Calculated properties

## ZnCdSe2(11-20) (space group P3m1), 4.1 Å film
HSE06@PBE results
theoretical band gap: 3.30 eV
experiment: bulk ZnCdSe2 (alloy, F-43m): band gap 2.1 eV (experimental value quoted from Adachi's 2009 compilation)

## MgIn2HfO6 (space group P-3m1), (11-20) surface, 3.5 Å film
r2SCAN results
theoretical band gap: 2.57 eV

## ZrNiP2(100) (space group P4/nmm), 7.2 Å film
LDA results
density of states within about 0.2 eV of the Fermi level: 0.665 states/eV per atom

## TlRbO(100) (space group P4/nmm), 10.2 Å film
HSE06@PBE results
ionization energy: 3.89 eV

## Al2Ga2P3As (space group Cm)
WC results
theoretical smallest direct gap: 1.214 eV

## Ag8Br2SI5 (space group Cm), close pair
PBE results
remark: doubtful: it includes the strain energy of another functional's geometry
interaction energy of the pair (negative for attraction): -0.073 eV

## LiNaS2 (space group C2/m)
PBE results
remark: doubtful
hole mass (harmonic mean over directions): 1.319 m_e

## Sn2FeMnLa2 (space group P-4m2)
PBE results
theoretical band gap: 0.00 eV

## WTaS4 (space group P-6m2), neutral W vacancy, 24-atom cell, from the pure elements
PBE+D3(BJ) results
formation energy: 6.33 eV

## Ca2SeSO6 (space group Pmn21)
MACE-MPA-0 (machine-learned potential) results
volume: 14.6 Å³ per atom

## Pd2CaGe2(100) (space group I4/mmm), 4.4 Å film
PBE results
density of states within about 0.2 eV of the Fermi level: 0.667 states/eV per atom

## Al6As5Sb (space group P3m1)
PBEsol results
remark: doubtful: it includes the strain energy of another functional's geometry
formation energy: -0.36 eV per atom

## MoGeSi(010) (space group Fdd2), 8.8 Å film
r²SCAN+rVV10 results
remark: doubtful: it includes the strain energy of another functional's geometry
surface energy: 1.79 J/m²

## NbZrC2 (space group R-3m), neutral interstitial N, 28-atom cell
PBE results
density of states within about 0.4 eV of the Fermi level: 0.278 states/eV per atom

## Hf2TiSnO8 (space group Immm)
LDA results
theoretical band gap: 1.81 eV

## TaN, (10-10) surface slab, about 8 Å thick, with W for the outermost Ta
PBE results
mean distance to the nearest neighbour: 2.077 Å
height between the outermost atoms: 5.555 Å
distance from a replaced site to the nearest atom of the rest of the film: 2.050 Å

## α-HAlO2(010), 7.1 Å film
PBEsol results
distance between the film's outermost nuclei: 6.206 Å
shortest distance between two atoms: 1.018 Å

## Nb2Li16N8O (space group R-3), neutral interstitial Cu, 27-atom cell
PBE results
largest shift of a host atom: 1.105 Å

## Al2AsP (space group P-4m2), Se dopant on a P site, 1 in 8
r²SCAN+SOC results
remark: doubtful: it includes the strain energy of another functional's geometry
substitution energy: 0.84 eV

## Cu2Co3 (space group P-3m1)
MACE-MPA-0 (machine-learned potential) results
elastic constant C44: 52.20 GPa
Poisson's ratio (Hill average): 0.321

## InTi2C MAX phase, Cd dopant on an In site, 1 in 8
LDA results
remark: doubtful: it includes the strain energy of another functional's geometry
substitution energy: 0.61 eV

## ScInN2 (space group Pmmn)
LDA results
electron effective mass: 0.67 electron masses

## L12 PtFe3
PBE results
density of states within about 0.2 eV of the Fermi level: 1.077 states/eV per atom
spin polarisation near the Fermi level: -47.56 %
largest spin moment on one atom: 2.657 μB
experiment: ordered moment 2.7 μB (for Fe)

## Cu2Sb-type MnAlGe (space group P4/nmm), (100) surface, 9.6 Å film
LDA results
magnetic moment: 0.79 μB per atom